Computed values

When GaP (110) (9.6 Å slab) is calculated with PW91, the electron affinity χ is 4.32 eV. In experiments on the (110) surface of GaP (F-43m), the electron affinity is 3.74 eV ((110) face, photoemission ionisation energy less the band gap).

When ordered In₀.₅Ga₀.₅Sb (112̄0) (P3m1, trigonal) (4.5 Å slab) is calculated with HSE, the electron affinity χ is 3.52 eV.

We ran PW91 on beta-Si₃N₄ (0001) (P6₃/m, hexagonal) (4.4 Å slab) and found that its electron affinity χ is 4.63 eV. Experimentally, Si3N4 (amorphous) has an electron affinity of 2.1 eV.

When Na₂CdSnS₄ (001) (I4̄2m, tetragonal) (13.1 Å slab) is calculated with GGA-PBE, the electron affinity χ is 5.34 eV.

We ran r2SCAN+D4 on Mg₂ZnO₃ (101̄0) (P3̄m1, trigonal) (10.4 Å slab) and found that its electron affinity χ is 3.67 eV.

When a sheet of ordered W₀.₅Mo₀.₅S₂ (Pm, monoclinic) (layer number N = 1) is calculated with HSE06@PBE, the electron affinity χ is 3.62 eV.

We ran r²SCAN on a sheet of WSeS (remark: doubtful) and found that its electron affinity χ is 3.95 eV.

We ran PBE0@PBE on the (11-20) surface of Zn2SSe (R3m) (5.8 Å film) and found that its electron affinity χ is 3.06 eV.

We ran r²SCAN on CaZn₂AsSb (112̄0) (P3m1, trigonal) (6.4 Å slab) and found that its electron affinity χ is 3.43 eV.

We ran HSE on the (11-20) surface of InAlSbBi (R3m) (6.9 Å film) and found that its electron affinity χ is 4.34 eV.

We ran r²SCAN on wurtzite Si₀.₅Ge₀.₅ (101̄0) (P6₃mc, hexagonal) (H-passivated thin film, t = 6.8 Å) and found that its electron affinity χ is 3.39 eV.

We ran DFT-LDA on In₃AsSb₂ (100) (I4̄m2, tetragonal) (6.8 Å slab) and found that its electron affinity χ is 4.70 eV.

When the (11-20) surface of MgCdZn2S4 (P3m1) (7.8 Å film) is calculated with GGA-PBE, the electron affinity χ is 3.44 eV.

When CaCdF₄ (100) (Pmmn, orthorhombic) (5.8 Å slab) is calculated with PBEsol+D3, the electron affinity χ is 2.79 eV.

When Be₃ZnO₄ (110) (Amm2, orthorhombic) (3.9 Å slab) is calculated with GGA-PBEsol, the electron affinity χ is 3.10 eV.

When the (010) facet of karrooite (MgTi₂O₅) (9.8 Å slab) is calculated with GGA-PBEsol, the electron affinity χ is 5.15 eV.